Simulation summary

According to HSEsol, CdZnSSe (P3m1, no. 156) (+3.6% axial strain along [0001] at fixed cross-section) has a calculated band gap of 1.37 eV. Experiment gives Cd0.5Zn0.5S0.5Se0.5 (wurtzite, P63mc) a band gap of 2.43 eV (film, 300 K, optical transmission).
According to SCAN, Li2Au (R3m, no. 160) has a density of states within about 0.2 eV of the Fermi level of 0.335 states/eV per atom and a mean Fermi velocity of 8.808 10⁵ m/s.
At the PBEsol level, Ag6ZnSn (Pmm2, no. 25) (external pressure of 5 GPa) shows a volume of 16.4 Å³/atom.
At the PBE level, Co7Si4 (P-6m2) (spins ferromagnetic) shows a lattice constant a of 3.846 Å, a lattice constant c of 9.730 Å, a density of 6.993 g/cm³ and a mean distance to the nearest neighbour of 2.290 Å.
At the PBE level, aluminum arsenide (uniaxial [111] strain of -1.5%) (remark: doubtful: the result may have an error that comes from the set-up or the analysis) shows a mean electron effective mass of 0.33 m_e. In experiments on unstrained AlAs (F-43m), the electron mass is 0.71 m_e (density-of-states, X minimum).
At the MACE-MPA-0 (machine-learned potential) level, WSeTe (P-6m2, no. 187) (ordered, space group P-6m2, 7% unlike pairs) (remark: doubtful: it includes the strain energy of another functional's geometry) shows an energy relative to the P-6m2 order with 0% unlike pairs of -6.960 meV/atom.
According to PET-MAD-S 1.6 (machine-learned potential), VTaNb2N4 (P3m1, no. 156) has a shear modulus (Hill average) of 219.3 GPa, a Young's modulus (Hill average) of 522.7 GPa, an elastic constant C11 of 545.7 GPa, an elastic constant C12 of 144.8 GPa, an elastic constant C13 of 112.5 GPa and an elastic constant C33 of 723.4 GPa.
According to LDA, cubic barium stannate (remark: doubtful) has a calculated smallest direct gap of 1.522 eV. Experimentally, it has a smallest direct gap of 3.57 eV (cubic perovskite, single crystal, 300 K, STEM-EELS).